| compound | space group | system | method | remark | static dielectric constant κ | expt. |
|---|---|---|---|---|---|---|
| rock-salt TlCl | - | +1% biaxial strain in the (110) plane | PBEsol | - | 21.0 | unstrained TlCl (Pm-3m): static permittivity = 32.7 (293 K) |
| 2H-AlP | - | - | LDA | - | 10.6 | AlP (zincblende, F-43m): static permittivity = 9.8 |
| AgBiSiSe4 | I-4 | - | PBEsol | doubtful | 14.7 | - |
| AgHF2 | P63/mmc | - | PBEsol | - | 8.2 | - |
| Y2ScAlO6 | R-3 | -1.6% uniaxial strain along [0001] | PBEsol | - | 26.4 | - |
| BeZnTe2 | P-4m2 | +0.75% biaxial strain in the (001) plane | PBEsol | - | 10.1 | - |
| AgCdAsS4 | I-4 | - | PBEsol | - | 10.2 | - |
| Lu3NbO7 | Pnma | - | r²SCAN | - | 24.9 | - |
| ScF3 | Pm-3m | - | PBEsol | - | 8.1 | - |
| C18H4F4N4Se4 | P-1 | - | r²SCAN+D4 | - | 4.4 | - |
| LaAsO3 | R3m | - | PBEsol | - | 8.4 | - |
| NaH6PO6 | P212121 | at 2.5 GPa | r²SCAN | - | 5.3 | - |
| BN | F-43m | - | LDA | - | 6.7 | static permittivity = 7.1 (cubic, 300 K, IR reflectivity) |
| Au3NbSeTe3 | R3m | - | PBEsol | doubtful | 11.6 | - |
| rutile TiO2 | P42/mnm | - | PBEsol | doubtful | 442.2 | static permittivity = 114 (rutile, pigment) |
| HgZn3S2Se2 | Pmm2 | - | PBEsol | doubtful | 13.4 | - |
| CuYS2 | P-4m2 | - | PBEsol | - | 11.1 | - |
| Ti2N2S | Cmc21 | +1% uniaxial strain along [001] | r²SCAN | - | 14.0 | - |
| CdMg2ZnS4 | P3m1 | - | PBEsol | - | 8.0 | - |
| rhombohedral Lu6MoO12 | R-3 | - | PBEsol | - | 30.2 | - |
| NaAlTe2 | I-42d | - | PBEsol | - | 9.2 | - |
| FrRbK2Cl4 | P2/m | - | PBEsol | - | 5.9 | - |
| Cs2PtF6 | Fm-3m | on the lattice of Cs2NiF6 | PBEsol | - | 5.0 | - |
| ordered Mg0.75Cd0.25F2 | Cmmm | +3% biaxial strain in the (100) plane, other dimensions held | PBEsol | - | 7.0 | - |
| Cs2US4 | I4/mmm | - | r²SCAN | doubtful | 18.9 | - |
| K4Cu2PSb | Amm2 | - | PBEsol | doubtful | 11.7 | - |
| C6H4F4Br2Bi2 | P-1 | - | r²SCAN+D3(BJ)-ATM | doubtful | 4.1 | - |
| InB6As7 | R3 | - | SOGGA | - | 12.0 | - |
| Mg2CuAlS4 | I-42m | - | PBEsol | - | 7.6 | - |
| La2SiO5 | C2/c | -3% biaxial strain in the (001) plane | PBEsol | - | 16.0 | - |
| LiBGeO4 | I-4 | +0.5% biaxial strain in the (110) plane | PBEsol | - | 6.6 | unstrained LiBGeO4 (I-4): static permittivity = 6.28 (polycrystal, 97% dense, Hakki-Coleman microwave resonator) |
| ZnSiO3 | Ibam | +2% uniaxial strain along [001] | PBEsol | - | 5.7 | - |